r2SCAN+rVV10 run on O5V2 in C2/m, monoclinic finished: ΔH_f = -2.4 eV atom⁻¹; vs lab value: O5V2 (orthorhombic, Pmmn): formation enthalpy -1551 kJ/mol (298 K)
GGA-PBEsol run on AlCrO3 in R-3, rhombohedral finished: frontier d-band width W = 1.41 eV, largest hopping integral in the frontier d bands = 0.394 eV, energy spread of the frontier d-orbital levels = 0.09 eV
r2SCAN+rVV10 run on Cs2HNa in R-3m, rhombohedral finished: density ρ = 2.50 g/cm³
GGA-PBE run on Cu4Hf3O8 in R-3m finished: magnetization M = 0.0 μB per atom
GGA-PBE run on Al3Cu4Ta6 in C2/m, monoclinic finished: mean atomic volume = 15 Å³/atom
BEEF-vdW run on GaScZn in P6_3mc, hexagonal, compare: mixture finished: DFT formation energy E_form (BEEF-vdW) = -0.518 eV atom⁻¹, σ(ΔE_f) over the BEEF-vdW ensemble = 0.062 eV atom⁻¹, spread in the energy relative to the mixture of competing phases = 12 meV/atom, ensemble probability of stability against decomposition into its competing phases = 100 %
GGA-PBE run on Ag4O4Si in P4_2/n, tetragonal finished: mean atomic volume = 15 Å³/atom; vs lab value: volume 14.75 Å³/atom (diffraction)
a learned potential, on a structure that the potential relaxed and DFT didn't run on BBe2F7 in Imm2, orthorhombic finished: mean atomic volume of the structure optimised with a machine-learned potential and not with DFT = 15.46 Å³/atom, energy of formation ΔE_f from a machine-learned interatomic potential at the geometry optimized with that potential rather than DFT = -3.323 eV atom⁻¹, energy relative to competing phases from a machine-learning potential, on a geometry optimized with the potential but not with DFT = 27 meV/atom
r²SCAN run on AgCdO2 in C2/m finished: magnetization M = 0.0 μB per atom
HSE run on Ba2O9Zr5 in P4/mmm, tetragonal finished: computed energy gap = 0.0 eV
r²SCAN run on CsAgHgS2 in I-4m2 finished: magnetization M = 0.0 μB per atom
r²SCAN run on Mn4YZr in F-43m, cubic finished: density ρ = 6.12 g/cm³, formation energy ΔE_cp relative to the most competing phases = 64 meV/atom, crystal binding energy relative to isolated atoms = 3.85 eV atom⁻¹, DOS at E_F = 0.71 per eV per atom
GGA-PBEsol run on LaRu2 in P6_3/mmc, hexagonal finished: density ρ = 10.34 g/cm³, DOS at E_F = 1.05 per eV per atom
r²SCAN run on FePdO4 in Cmmm finished: density ρ = 6.47 g/cm³, crystal binding energy relative to isolated atoms = 4.26 eV atom⁻¹, DOS at E_F = 0.121 per eV per atom
r2SCAN+rVV10 run on ILuO in Pnma, orthorhombic finished: ΔH_f = -2.7 eV atom⁻¹
r²SCAN run on GaMnTi in Imma, orthorhombic finished: ΔH_f = -0.3 eV atom⁻¹
r2SCANh run on HNTh in Pnma, orthorhombic finished: magnetization M = 0.0 μB per atom
r²SCAN run on BiLi2Na in Fm-3m, cubic finished: magnetization M = 0.0 μB per atom
r²SCAN run on Ca3In2Ni9Zn4 in Amm2, orthorhombic finished: density ρ = 6.75 g/cm³, formation energy ΔE_cp relative to the most competing phases = 34 meV/atom, crystal binding energy relative to isolated atoms = 3.50 eV atom⁻¹, DOS at E_F = 0.54 per eV per atom
r²SCAN run on NO5TlW2 in Ima2, orthorhombic finished: magnetization M = 0.0 μB per atom
HSE run on Cs2F6Te in Fm-3m, cubic finished: ΔH_f = -2.5 eV atom⁻¹
HSE run on FeLiO4Tc in Imma, orthorhombic finished: maximum on-site magnetic moment = 3.70 Bohr magnetons, saturation magnetization = 0.32 T
r2SCAN+U fit to orders, Monte Carlo run on Co2Mg2NiO5 in P-1, triclinic, transition: Curie finished: Curie temperature from exchange parameters fitted to energies of magnetic configurations = 121 K
r2SCAN+rVV10 run on Ta3Ni4Ga5 in P-43m finished: magnetization M = 0.0 μB per atom
GGA-PBE run on InPd9 in Amm2, orthorhombic finished: magnetization M = 0.0 μB per atom
r²SCAN run on PaRhZn in P63/mmc finished: ΔH_f = -0.6 eV atom⁻¹
r2SCAN+rVV10 run on Ni2Sb3V in Cmcm, orthorhombic finished: magnetization M = 0.0 μB per atom
r2SCAN+U run on Fe3Li5O8 in F222, orthorhombic finished: mean atomic volume = 9 Å³/atom
GGA-PBEsol run on NiSb4Tb2 in P-4m2, tetragonal, compare: elements (remark: 4f levels left out) finished: V_0 (PBEsol) = 24.06 Å³/atom, formation energy calculated with the PBEsol functional = -0.799 eV atom⁻¹
r2SCAN+rVV10 run on BaRb2SnTe4 in I-42m, tetragonal finished: magnetization M = 0.0 μB per atom
r²SCAN run on Be3Ge3Mn2 in P6_3/mcm, hexagonal finished: density ρ = 5.52 g/cm³, crystal binding energy relative to isolated atoms = 3.60 eV atom⁻¹, DOS at E_F = 0.202 per eV per atom
HSE run on AuRbSe2 in P4/mbm, tetragonal finished: computed smallest direct gap = 2.12 eV